Computed values

Bi2Te3 [C2/m], spin polarisation off by r²SCAN+rVV10 => volume per atom 35 Å3/atom [measured: Bi2Te3 (R-3m): volume 33.87 Å³/atom (diffraction)]
CaCu2O3 [C2/c] by r²SCAN+U => theoretical direct gap Eg^dir 1.70 eV
L10 NiCu by r2SCAN => crystal density 9.32 g cm⁻³, energy above the lowest-energy combination of other phases 80 meV atom⁻¹, cohesive energy per atom 4.19 eV atom⁻¹, N(EF) 0.92 per eV per atom
ordered Ba0.5Ca0.5SnSb2 [Cm] by r2SCAN => heat of formation -0.6 eV atom⁻¹
CSb7 [P-3m1] by r²SCAN+rVV10 => magnetic moment 0.0 Bohr magnetons per atom
La2MgO4 [C2/m] by r2SCAN => volume per atom 15 Å3/atom
Sc3Mn2Si3 [Cmcm] by r2SCAN => bulk modulus K 99 GPa
MgZrAs2Se6 [P1] by r²SCAN+rVV10 => crystal density 4.79 g cm⁻³, energy above the lowest-energy combination of other phases 126 meV atom⁻¹, cohesive energy per atom 3.72 eV atom⁻¹